Q: What does MACE-MPA-0 (machine-learned potential) give for SrSc2TiO6 [R3]?
A: The volume per atom is 13 Å³ per atom.

Task: estimate the SevenNet-l3i5+D3(BJ) (machine-learned potential) result for lithium metagallate [P4/mmm] (-1.6% axial strain in the [001] direction) (remark: without LO-TO splitting).
Answer: highest optical phonon frequency at Γ 693 cm^-1

Q: What does MACE-MPA-0 (machine-learned potential) give for FeCo3PtNi3 [Pmm2] (-1.2% axial strain in the [010] direction)?
A: The energy relative to the unstrained structure is 1.727 meV/atom and the uniaxial normal stress (compression negative) is -3.895 GPa.

Q: What does PBEsol give for MnCoNi6 [R-3m] (at 16 GPa)?
A: The net magnetic moment μ is 0.9 μB/atom.

Task: estimate the MACE-MPA-0 (machine-learned potential) result for La2InPbSi2 [Imm2].
Answer: enthalpy of formation -0.4 eV/atom

Task: estimate the PET-OMat-S+D3(BJ) (machine-learned potential) result for a sheet of In2SeS (+1% biaxial strain in its plane).
Answer: energy relative to the unstrained structure 1.488 meV/atom and mean in-plane 2D stress (positive = tensile) 0.682 N/m

Task: estimate the HSE06@PBE result for Ge2CO6 [C222] (at 5 gigapascals).
Answer: calculated Eg^dir 5.458 eV

Task: estimate the LDA result for SnCSi6 [R3m].
Answer: B0 103 GPa

Task: estimate the HSE06@PBE result for indium oxide fluoride [Fddd] (sheared by +6.75% between the [100] and [010] axes).
Answer: calculated Eg^dir 2.900 eV

Q: What does r²SCAN give for In2AlN3 [R3]?
A: The calculated Eg^dir is 1.012 eV.

Task: estimate the GW (G₀W₀@PBEsol) result for hexagonal gallium monophosphide (+1.5% equibiaxial strain in (0001)).
Answer: calculated band gap 1.7 eV
When GaP (P63mc) is measured, the band gap is 2.19 eV (nanostructure, film, 10 K, photoluminescence excitation).

Task: estimate the LDA+U result for V2TaNbO8 [Immm] (treated as non-magnetic) (remark: doubtful: it includes the strain energy of another functional's geometry).
Answer: energy relative to the solution obtained from ferromagnetic initial spins 1585 meV per V atom

Q: What does PBEsol give for spinel ZnSc2Se4?
A: The calculated density is 4.818 g/cm3, the average distance from each atom to its closest neighbor is 2.513 angstrom, the lattice constant a is 10.91 angstrom and the Sc-site bond length averaged over the 6 nearest neighbours is 2.681 angstrom.
As measured, it has a = 10.942 Å (powder XRD).

Q: What does LDA give for a two-dimensional (2D) nanosheet of diantimony tritelluride (in-plane uniaxial ε = +4%, ⊥ shortest lattice translation, other dimensions kept constant)?
A: The me* is 0.10 m_e.

Task: estimate the PBEsol result for HfZr2TiO8 [P-4m2] (remark: doubtful).
Answer: hole effective mass (harmonic mean over directions) 1.540 m_e

Q: What does PBEsol give for NiMn [R-3m] (remark: doubtful)?
A: The enthalpy of formation is 0.1 eV/atom.